DFT results

[DFT-r2SCAN] rhombohedral KTaO₂ (R3m, rhombohedral): electron effective mass m* = 0.75 mₑ
[MACE-MPA-0 (machine-learned potential)] tetragonal Ti₂CoPt₂CuAl₂ (P4̄m2, tetragonal) (remark: not the ground state): mean atomic volume = 14.2 Å3/atom
[WC] orthorhombic Mg₂Hg₂S₃Te (Pmmm, orthorhombic): theoretical bandgap energy = 0.00 eV
[DFT-PBEsol] tetragonal iron arsenide (FeAs) (I4₁md, tetragonal): enthalpy of formation = -0.05 eV atom⁻¹; vs observed: FeAs (westerveldite, Pnma): formation enthalpy = -43.51 kJ/mol, or -0.2255 eV/atom (298.15 K)
[DFT-HSE06] triclinic HgGa₂Te₂Se₂ (P1, triclinic): electron effective mass m* = 0.13 mₑ
[HSE06+D3(BJ)] triclinic C₆H₁₆O₁₄ (P1̄, triclinic), -1% equibiaxial strain in (001): electron effective mass m* = 0.67 mₑ
[DFT-PBEsol] orthorhombic Fe₄Co₃PdB₄ (Amm2, orthorhombic), applied [100]–[010] shear of +1.8%: ⟨dNN⟩ = 2.067 Å, shortest Fe–X distance (X in the first shell) = 2.081 Å, longest Fe–neighbour distance in the first coordination sphere = 2.719 Å
[DFT-r2SCAN] trigonal Lu₃C₂ (P3̄m1, trigonal): enthalpy of formation = -0.56 eV atom⁻¹
[DFT-HSE06] rhombohedral CaGeS₂O₈ (R3̄m, rhombohedral): theoretical smallest direct gap = 5.289 eV
[HSE12s] orthorhombic La₄AsTe₃ (Cmmm, orthorhombic): density of states within about 0.2 eV of the Fermi energy = 0.434 states/eV per atom
[rigid-ion Morse (force field)] trigonal titanium dioxide (TiO₂) (P3₁21, trigonal): mean atomic volume = 19.2 Å3/atom; vs observed: TiO2 (P42/mnm): volume = 10.39 Å³/atom (300 K, diffraction)
[PBEsol+DMFT] trigonal CsScMnI₆ (P312, trigonal), +1.5% equibiaxial strain in (0001): largest paramagnetic-state d-shell local moment at long times = 4.849 Bohr magnetons, max. d-shell μ_inst = 4.864 Bohr magnetons